| formula | space group | system | method | remark | result | lab value |
|---|---|---|---|---|---|---|
| lithium triniobate | No. 14 | - | HSE06+D3 | - | unit-cell parameter a 7.394 Å; b lattice parameter 4.969 Å; c 15.148 Å; beta 107.52 degrees | a = 7.456 Å (powder X-ray diffraction, on the paper's own axes) |
| LaPt | Cmcm | - | BEEF-vdW | - | E_form -1.20 eV per atom | formation enthalpy = -199 kJ/mol (298 K, high temperature calorimetry) |
| chalcopyrite silver indium telluride | - | - | HSE06+D3 | - | atomic volume 32.3 Å^3/atom | volume = 33.02 Å³/atom (diffraction) |
| hcp scandium | - | - | r²SCAN0 | - | magnetic moment per atom 0.75 μB per atom | - |
| Cu3Ba2O4Cl2 | No. 139 | - | MS2 | - | E_form -1.65 eV per atom | - |
| antifluorite dipotassium oxide | - | - | PET-OMat (a learned potential that was trained on PBE), at its own relaxed structure and not DFT's | - | atomic volume 22.7 Å^3/atom | volume = 22.22 Å³/atom (diffraction) |
| scheelite strontium tungstate | - | - | revPBE | of the electrons alone, at long wavelengths | refractive index n 1.82; optical anisotropy Δn 0.00599 | refractive index = 1.9157 (scheelite, single crystal, at 435.8 nm, along c, minimum deviation prism) |
| pentatitanium trisilicide | No. 193 | - | BLYP | - | elastic modulus C33 233 GPa; elastic modulus C44 77.4 GPa; elastic modulus C66 72.7 GPa | C33 = 268 GPa (hexagonal Ti5Si3, 298 K), C44 = 93 GPa (hexagonal Ti5Si3, 298 K), C66 = 89.3 GPa (single crystal, rectangular parallelepiped resonance) |
| C15 ytterbium dialuminide | - | r2SCAN-optimized structure | RPA | - | E_form -0.53 eV per atom | - |
| SnMnPd2 | No. 225 | - | vdW-DF2 | - | magnetic moment per atom 1.06 μB per atom | saturation moment per atom = 1.06 μB (L2_1) |
| C14 Os2Sc | - | - | r²SCAN0 | - | E_form -0.43 eV per atom | - |
| cubic tin(II) telluride | - | geometry from r2SCAN plus rVV10 nonlocal correlation | DFT-HSE06 | - | calculated smallest direct band-gap energy E_g,dir 0.17 eV | band gap = 0.18 eV (NaCl type, at L) |
| EuKGeS4 | No. 4 | - | rVV10 | - | atomic volume 26.0 Å^3/atom | volume = 25.33 Å³/atom (167 K, diffraction) |
| C14 HfAl2 | P63/mmc | - | HSE06+D3 | - | E_form -0.54 eV per atom | - |
| tetragonal AuCsCl3 perovskite | No. 139 | geometry from r2SCAN plus rVV10 nonlocal correlation | r²SCANh | - | calculated smallest direct band-gap energy E_g,dir 0.98 eV | - |
| ZnGdCsTe3 | No. 63 | - | r²SCAN+D3 | - | atomic volume 36.1 Å^3/atom | volume = 35.98 Å³/atom (153 K, diffraction) |
| Hg3Tl2Te4 | No. 15 | - | DFT-PBE | - | atomic volume 35.5 Å^3/atom | volume = 31.42 Å³/atom (293 K, diffraction) |
| MgAl2O4 spinel | Fd-3m | - | vdW-DF3-opt2 | - | unit-cell parameter a 8.124 Å | a = 8.09 Å |
| A15 niobium-germanium | - | - | vdW-DF3-opt2 | - | unit-cell parameter a 5.129 Å | a = 5.152 Å (A15, neutron irradiated to 0.75e19 n/cm2, disordered, X-ray diffraction) |
| tetragonal tungsten disilicide | - | - | HSEsol | - | bulk modulus 252 GPa | bulk modulus = 222 GPa |
| Th3P4-type zirconium(IV) nitride | - | - | r²SCAN+D3 | - | atomic volume 11.0 Å^3/atom | volume = 10.94 Å³/atom (diffraction) |
| ZrW2O8 | P213 | on the r2SCAN structure | G₀W₀@HSE06 | - | calculated band gap 6.42 eV | band gap = 4.0 eV (powder) |
| erbium | No. 194 | - | revPBE+D3 | 4f moments left out | magnetic moment per atom 0.00 μB per atom | saturation moment per atom = 9.1 μB |
| α-MoO3 | Pnma | on the r2SCAN+rVV10 structure | HSE06 with spin-orbit coupling | - | calculated band gap 3.28 eV | band gap = 3.05 eV (orthorhombic layer structure, Pbnm, 298 K) |
| demicheleite-(Br) (BiSBr) | Pnma | - | BLYP | it relaxed far from the starting structure | unit-cell parameter a 8.884 Å; b lattice parameter 4.215 Å; c 13.398 Å | a = 8.155, b = 4.064, c = 9.86 Å (powder X-ray diffraction, on the paper's own axes) |
| rock-salt lithium bromide | - | - | DFT-PBEsol | - | zone-centre transverse optical phonon frequency 179 cm-1 | zone-centre TO phonon = 170.9 cm⁻¹ (300 K) |
| spinel Ti2LiO4 | No. 227 | - | optB88-vdW | the same as without the splitting, since it is a metal in optB88-vdW | highest zone-center phonon frequency with LO-TO splitting 623 cm-1 | - |
| SnGeS3 | No. 14 | geometry from r2SCAN plus rVV10 nonlocal correlation | G₀W₀@PBE | - | calculated smallest direct band-gap energy E_g,dir 2.52 eV | band gap = 2.23 eV |
| USi3 | Pm-3m | - | DFT-PBEsol | - | unit-cell parameter a 3.984 Å | a = 4.04 Å (Cu3Au type) |
| rhodium silicide | No. 14 | - | r²SCAN0 | - | calculated band gap 0.32 eV | - |
| AsSeI | No. 14 | - | optB88-vdW | - | atomic volume 30.5 Å^3/atom | volume = 30.09 Å³/atom (diffraction) |
| orthopyroxene-type manganese metagermanate | - | - | r²SCAN0 | - | unit-cell parameter a 5.448 Å; b lattice parameter 19.205 Å; c 9.228 Å | a = 5.437, b = 19.245, c = 9.228 Å (diffraction, on the paper's own axes) |